* PdSn3 [Cmce, no. 64], spin-paired calculation: r2SCAN meta-GGA mean atomic volume 23.2 Å³/atom; vs measured: PdSn3 (Cmce): volume 22.60 Å³/atom (diffraction)